First-principles data

Q: What does r2SCAN+D3(BJ)-ATM give for a monoclinic Al₃Ga₂AsSb₄(010) slab (Cm) (8.6 Å thin film)?
A: The E_vac − E_VBM is 5.07 eV.

Task: estimate the HSE result for Co substituting for Ni in tetragonal Au₂NiFe (P4mm) (1-in-8 replacement).
Answer: density of electronic states g(E) within roughly 0.4 eV on either side of the Fermi level 0.327 states/eV per atom, spin polarisation near the Fermi level -30.39 %, net spin magnetization integrated over the cell 34.53 μ_B and largest single-site spin moment (m_max) 3.465 μ_B

Task: estimate the EV93 result for a sheet of Sb2Te3.
Answer: CBM depth below vacuum 3.77 eV

As measured, CdSe (P63mc) has an ionisation energy of 6.62 eV (photoemission).
Q: What does HSE06@PBE give for a wurtzite CdSe(10-10) slab (P6₃mc) (14.9 Å thin film)?
A: The E_vac − E_VBM is 6.23 eV.

Q: What does GGA-PBEsol give for a neutral Hf vacancy in Hf6NO (R-3) (32-atom cell)?
A: The density of electronic states g(E) within roughly 0.4 eV on either side of the Fermi level is 0.645 states/eV per atom.

Task: estimate the r2SCAN0 result for cubic AlCoBe₄ (F-43m).
Answer: theoretical width of the largest electronic gap close to EF 1.507 eV and theoretical HOMO-LUMO energy gap ΔEHL 1.507 eV

Q: What does RPA@r2SCAN give for Ta3NbN4O4 (C2)?
A: The mixing energy relative to TaNO and NbNO in the I41md structure is 0.810 meV/atom.

Task: estimate the r2SCAN+rVV10 result for an orthorhombic KGeNO(100) slab (Pca2₁) (14.4 Å thin film).
Answer: surface energy σ 1.07 J m⁻²

Task: estimate the r²SCAN result for orthorhombic GaCu₂Y₂ (Immm).
Answer: heat of formation -0.43 eV atom⁻¹

Q: What does BEEF-vdW give for tetragonal Cu₂Co₄Nb₃Ta₃ (I4/mmm) (remark: doubtful: it includes the strain energy of another functional's geometry)?
A: The heat of formation is 0.01 eV atom⁻¹.

Task: estimate the HSE result for rhombohedral Pb₃MgS₄ (R-3m).
Answer: V/N 24.3 Å3/atom

Task: estimate the r²SCAN result for an orthorhombic TiCuGe(010) slab (Pnma) (5.7 Å thin film).
Answer: E_vac − EF 4.45 eV